Simulation summary

When RbZn4As3 in P4/mmm (uniaxial [110] strain of +0.8%) is calculated with rev-vdW-DF2, the mean atomic volume is 22.9 Å^3/atom. When unstrained RbZn4As3 (P4/mmm) is measured, the volume is 22.52 Å³/atom (200 K, diffraction).
When Y2ScAlO6 in R-3 is calculated with MACE-MPA-0 (machine-learned potential), the mean atomic volume is 11.7 Å^3/atom.
We ran PBEsol on Li2CdSiSe4 in I-4 ((001) biaxial strain, ε = +2.4%) and found that its electron effective mass is 0.25 m_0.
When C11b Cr2Al in I4/mmm (-1% uniaxial strain along [110]) is calculated with PBE (remark: without LO-TO splitting), the highest optical phonon frequency at Γ is 384 1/cm.
We ran r2SCAN on Mo3Ag in P2/m and found that its mean atomic volume is 16.0 Å^3/atom.
We ran r2SCAN on CdZnSn2O6 in R3 and found that its electron effective mass is 0.22 m_0.
We ran MACE-MPA-0 (machine-learned potential) on Fe3Co2Ni in P4/mmm and found that its elastic constant C44 is 132.3 GPa.
We ran r2SCAN on SnSeO5 in Pnma and found that its calculated lowest direct bandgap is 0.200 eV.
When ordered NiSe0.5Te0.5 in P-4m2 is calculated with PBEsol, the mean atomic volume is 19.9 Å^3/atom.
When ordered Sn0.5Ge0.5O2 in Cmmm is calculated with GW (G₀W₀@PBE), the calculated lowest direct bandgap is 2.698 eV.
We ran PET-OMat-S (machine-learned potential) on Ca3Mg3N4 in P2/m and found that its heat of formation is -0.72 eV atom⁻¹.
When cubic lanthanum aluminium oxide in Pm-3m is calculated with PBEsol+D3 (remark: doubtful: it includes the strain energy of another functional's geometry), the heat of formation is -3.65 eV atom⁻¹. Experiment gives La2Al2O6 (R-3c) a formation enthalpy of -3588 kJ/mol (298 K).
We ran revPBE on MgZn4O8 in F-43m (remark: doubtful: it includes the strain energy of another functional's geometry) and found that its heat of formation is -0.63 eV atom⁻¹.
We ran PBEsol on ordered Hf0.25Zr0.25Ti0.5O2 in C2/m and found that its heat of formation is -3.32 eV atom⁻¹.
When wurtzite indium mononitride in P6_3mc is calculated with GFN1-xTB (tight binding), the G_VRH is 28.55 GPa, the E_VRH is 76.22 GPa, the elastic constant C11 is 118.7 GPa, the elastic constant C12 is 56.93 GPa, the elastic constant C13 is 52.32 GPa and the elastic constant C33 is 130.8 GPa. Experimentally, it has a C12 of 104 GPa (298 K). Experimentally, InN (P63mc) has a C11 of 225 GPa (film, grazing-incidence inelastic x-ray scattering), a C13 of 108 GPa (film, grazing-incidence inelastic x-ray scattering) and a C33 of 265 GPa (film, grazing-incidence inelastic x-ray scattering).
We ran PBE on ZrSiC2 in Cm (uniaxial [001] strain of -3%) and found that its longest Si–neighbour distance in the first coordination sphere is 2.020 Å and its avg. transverse strain ε_T is 0.578 %.